First-principles data

Calculations on gallium(III) selenide [R-3m] with PBE+D3(BJ) yield a mean atomic volume of 21 Å³/atom. Experiment gives Ga2Se3 (Cc) a volume of 24.56 Å³/atom (diffraction).
Calculations on InFeO3 [Pm-3m] with DFT-PBEsol yield a mean atomic volume of 10 Å³/atom. Experiment gives InFeO3 (P63/mmc) a volume of 11.67 Å³/atom (296 K, diffraction).
Calculations on arsenic [Pm-3m] with WC yield a mean atomic volume of 20 Å³/atom. Experimentally, As (R-3m) has a volume of 21.53 Å³/atom (diffraction).
With EAM (force field), we obtain for Ti3Fe5 [Im-3m] (-2% biaxial strain in the (001) plane) a mean atomic volume of 13 Å³/atom.